DFT results

half-Heusler ZrCoSb; r2SCANh; elastic tensor component C33: 307 GPa; elastic tensor component C44: 76.5 GPa; elastic tensor component C66: 76.5 GPa
trieuropium tetrasulfide (I-43d); HSE06 hybrid DFT; mean atomic volume: 22.4 Å^3/atom [experimental value: volume 20.52 Å³/atom (diffraction)]
Co2Al5 (P63/mmc); B3LYP; spin contribution to the Co magnetic moment: 0.00 μB
Ag7PbP3S12 (P21/c); OFR2; E_f: -0.25 eV atom⁻¹
dilithium metasilicate (Cmc21); PET-OMATPES (a learned potential that was trained on r2SCAN), at its own relaxed structure and not DFT's; mean atomic volume: 9.7 Å^3/atom [experimental value: volume 9.84 Å³/atom (diffraction)]
baddeleyite-type hafnium dioxide; r2SCAN meta-GGA; E_f: -3.80 eV atom⁻¹ [experimental value: formation enthalpy -1113 kJ/mol (monoclinic, 298 K)]
Pb2Nb2O3(SeO3)4 (C2/c), on the r2SCAN structure; evGW0; calculated E_gap: 4.92 eV [experimental value: Pb2Nb2O3(SeO3)4 (monoclinic): band gap 3.15 eV]
Cs2Hg3S4 (cesium mercury sulfide) (Ibam); HSE06 hybrid DFT; calculated min. direct gap: 2.83 eV [experimental value: band gap 2.81 eV (direct)]
CaTiSiO5 (C2/c); AM05; elastic tensor component C33: 239 GPa; elastic tensor component C44: 54.4 GPa; elastic tensor component C66: 70.6 GPa
B2 YMg (Pm-3m); B3LYP; E_f: -0.13 eV atom⁻¹ [experimental value: formation enthalpy -25.2 kJ/mol, or -0.1306 eV/atom (powder)]
schafarzikite (FeSb2O4); DFT-LDA (remark: the same as without the splitting, since it is a metal in LDA); top Γ-point phonon frequency ν_max with the long-range dipole-dipole (LO-TO) correction: 637 cm^-1
rock-salt BaO (Fm-3m); BEEF-vdW; E_f: -2.63 eV atom⁻¹ [experimental value: formation enthalpy -548.2 kJ/mol (298 K, Kubaschewski thermochemical tables)]
NaInO2 (R-3m); RPBE; E_f: -1.48 eV atom⁻¹
L12 PdCu3; revPBE+D3; a: 3.628 angstrom [experimental value: a = 3.722 Å (L1_2)]
zirconium(IV) chloride (P2/c); r2SCAN+D4; mean atomic volume: 28.3 Å^3/atom [experimental value: volume 27.82 Å³/atom (diffraction)]
diamond cubic elemental tin; RPBE; B0: 32 GPa [experimental value: bulk modulus 43 GPa (diamond cubic (alpha))]
niobium mononitride (Fm-3m); BEEF-vdW; isotropic shear modulus: 123 GPa; E (polycrystalline average): 324 GPa; Poisson's ratio (polycrystalline average): 0.320; elastic tensor component C11: 655 GPa; elastic tensor component C12: 123 GPa; elastic tensor component C13: 123 GPa [experimental value: shear modulus 165 GPa (Voigt average of elastic constants measured by neutron scattering), Young's modulus 360 GPa (cubic, 298 K), Poisson's ratio 0.26 (sound velocity), C11 608 GPa (295 K, neutron scattering), C12 134 GPa (295 K, neutron scattering)]
Ca3Cr2Si3O12 garnet; PBE0; E_f: -2.97 eV atom⁻¹ [experimental value: formation enthalpy -6034.6 kJ/mol (uvarovite, 298 K)]
defect chalcopyrite mercury selenogallate; r2SCAN meta-GGA; E_f: -0.60 eV atom⁻¹
columbite-type magnesium metaniobate; PBE0; a: 14.198 angstrom; unit-cell parameter b: 5.708 angstrom; c-axis length: 5.018 angstrom [experimental value: a = 14.188, b = 5.7, c = 5.033 Å (diffraction, on the paper's own axes)]
monoclinic copper germanium sulphide; AM05; isotropic shear modulus: 36.7 GPa; E (polycrystalline average): 95.9 GPa; Poisson's ratio (polycrystalline average): 0.305; elastic tensor component C11: 145 GPa; elastic tensor component C12: 56.8 GPa; elastic tensor component C13: 47.7 GPa
SrCd2Sb2 (strontium cadmium antimonide) (P-3m1); DFT (PBE); a: 4.798 angstrom; c-axis length: 7.875 angstrom [experimental value: a = 4.709, c = 7.822 Å (diffraction)]
Fe2Ge3 (P-4c2); r2SCAN+rVV10; spin contribution to the Fe magnetic moment: 1.81 μB
LiCrGe2O6 (P21/c); vdW-DF2; spin contribution to the Cr magnetic moment: 2.33 μB [experimental value: ordered moment 2.33 μB (for Cr)]